First-principles data

* Al2AsIn3N4 [Imm2], +1.6% equibiaxial strain in (001): PET-MAD-S 1.6 (machine-learned potential) atomic volume 15.5 A^3/atom
* rock-salt AsIn [Fm-3m], at p = 1 GPa: DFT-r2SCAN atomic volume 22.7 A^3/atom [expt.: AsIn (F-43m) at ambient pressure: volume = 27.79 Å³/atom (diffraction)]
* LuHBrI [P3m1]: SevenNet-0+D3(BJ) (machine-learned potential) atomic volume 22.6 A^3/atom
* F4Sn [C2/c]: HSE06+D3(BJ) atomic volume 11.1 A^3/atom [expt.: F4Sn (I4/mmm): volume = 13.01 Å³/atom (diffraction)]
* CuNb8Ni3 [C2/m]: DFT-PBEsol atomic volume 15.2 A^3/atom
* FeLiMgO3 [Imm2], uniaxial strain ε = +1.5% along [001]: PET-OMat-S (machine-learned potential) atomic volume 9.5 A^3/atom
* Al4As5In2Sb [P3m1]: PET-MAD-S 1.6 (machine-learned potential) atomic volume 25.8 A^3/atom
* BaO9Sr2Ti3 [P4/mmm]: DFT-r2SCAN atomic volume 12.2 A^3/atom
* Bi2Po3 [R-3m]: rev-vdW-DF2 atomic volume 36.9 A^3/atom
* As2In6N3Sb [Cm]: DFT-r2SCAN atomic volume 22.1 A^3/atom
* Pd3Au3In2 [Pmmm]: DFT-PBEsol atomic volume 16.6 A^3/atom
* C12H14N4O2 [P21/c], at p = 3 GPa: HSE06+D3 atomic volume 7.7 A^3/atom [expt.: C12H14N4O2 (P21/c) at ambient pressure: volume = 9.33 Å³/atom (288 K, diffraction)]